First-principles data

When tetragonal BaZnAs2 in I4/mmm, no. 139 is calculated with r2SCAN+rVV10, the V/N is 24.5 Å3/atom.

We ran r2SCAN meta-GGA on trigonal Ba3ZnRu2O9 in P-3m1, no. 164 and found that its V/N is 13.1 Å3/atom.

When HgSnGeO5 in C2/c is calculated with r2SCAN meta-GGA, the V/N is 13.4 Å3/atom.

We ran r2SCAN meta-GGA on orthorhombic Sr2InN2 in Cmce, no. 64 and found that its V/N is 20.4 Å3/atom.

When tetragonal Cs2EuI4 in I4/mmm, no. 139 is calculated with r2SCAN+rVV10, the V/N is 53.2 Å3/atom.

When orthorhombic Ti3AuAl2 in Cmmm, no. 65 is calculated with r2SCAN meta-GGA, the V/N is 16.4 Å3/atom.

We ran r2SCAN meta-GGA on orthorhombic Sc6MgIr5 in Immm, no. 71 and found that its V/N is 17.1 Å3/atom.

We ran r2SCAN meta-GGA on tetragonal Sc2Mg2AuCd3 in P-4m2, no. 115 and found that its V/N is 20.1 Å3/atom.

We ran r2SCAN+U on triclinic MgCoO3 in P-1, no. 2 and found that its V/N is 9.4 Å3/atom.

When orthorhombic KAuUSe3 in Cmcm, no. 63 is calculated with r2SCAN+rVV10, the V/N is 26.8 Å3/atom.

We ran r2SCAN+rVV10 on triclinic C20H20N2O8Zn in P-1, no. 2 and found that its V/N is 8.7 Å3/atom.

When monoclinic V3SI7 in Cm, no. 8 is calculated with r2SCAN+U+rVV10, the V/N is 31.9 Å3/atom.

We ran r2SCAN meta-GGA on MgZr6Fe2 in Immm and found that its V/N is 20.5 Å3/atom.

We ran r2SCAN+rVV10 on triclinic C7H5Cl5OTi in P-1, no. 2 and found that its V/N is 15.0 Å3/atom. As measured, it has a volume of 15.56 Å³/atom (123 K, diffraction).

We ran r2SCAN+rVV10 on monoclinic La4SiAsSe2 in P2/m, no. 10 and found that its V/N is 29.2 Å3/atom.

We ran r2SCAN meta-GGA on CaPdCd in Pnma and found that its V/N is 22.3 Å3/atom.

When tetragonal La2Cu4GaGe3 in P-4m2, no. 115 is calculated with r2SCAN meta-GGA, the V/N is 18.0 Å3/atom.

We ran r2SCAN+U+rVV10 on K3Cu2Br7 in I4/mmm and found that its V/N is 27.9 Å3/atom.

When orthorhombic V6CrFe in Cmmm, no. 65 is calculated with r2SCAN meta-GGA, the V/N is 12.7 Å3/atom.

When triclinic BiTaTe2 in P1, no. 1 is calculated with r2SCAN+rVV10, the V/N is 28.9 Å3/atom.

When SrSn2Te4 in Cmcm is calculated with r2SCAN+rVV10, the V/N is 33.4 Å3/atom.

When rhombohedral BaIrZnIn in R3m, no. 160 is calculated with r2SCAN meta-GGA, the V/N is 26.1 Å3/atom.

We ran r2SCAN meta-GGA on hexagonal Y2MnAl3 in P63/mmc, no. 194 and found that its V/N is 20.1 Å3/atom.

We ran r2SCAN meta-GGA on orthorhombic Ir3Ge2 in Cmcm, no. 63 and found that its V/N is 14.9 Å3/atom.